rock-salt LiCl (Fm-3m), (001) surface, 7.6 Å film; LDA; theoretical lowest direct band-gap energy E_dir 5.936 eV [experiment: bulk LiCl (Fm-3m): band gap 9.4 eV]
ScIn3Te4, (100) slab, about 8 Å thick, with S for the outermost Te; LDA; theoretical lowest direct band-gap energy E_dir 0.991 eV
monoclinic InSe, two-dimensional (2D) nanosheet, 2 layers; HSE06; theoretical lowest direct band-gap energy E_dir 2.432 eV [experiment: bulk InSe (layered): smallest direct gap 1.42 eV (optical)]
alpha-quartz SiO2, (0001) slab, 5.4 Å film; GGA-PBE; theoretical lowest direct band-gap energy E_dir 3.702 eV [experiment: bulk SiO2 (P42/mnm): optical gap 8.75 eV (single crystal, 290 K, optical absorption threshold)]
ilmenite-type ZnSnO3 (R-3, no. 148), (0001) slab, 9.5 Å film; PBE+D3(BJ); theoretical lowest direct band-gap energy E_dir 2.013 eV [experiment: bulk ZnSnO3 (R-3): optical gap 3.7 eV (at an unstated temperature, by optical absorption)]
zinc-blende AlP (F-43m, no. 216), (110) slab, 13.6 Å film; GGA-PBE; theoretical lowest direct band-gap energy E_dir 1.433 eV [experiment: bulk AlP (F-43m): smallest direct gap 3.6 eV (298 K)]
anatase-type ZrO2 (I41/amd, no. 141), (110) slab, 7.0 Å film; GGA-PBE; theoretical lowest direct band-gap energy E_dir 3.386 eV [experiment: bulk ZrO2 (monoclinic, P21/c): smallest direct gap 5.3 eV (electron energy loss spectroscopy)]
Ag2CO3 (P21/m), (001) surface, 5.0 Å film; RPBE; theoretical lowest direct band-gap energy E_dir 1.894 eV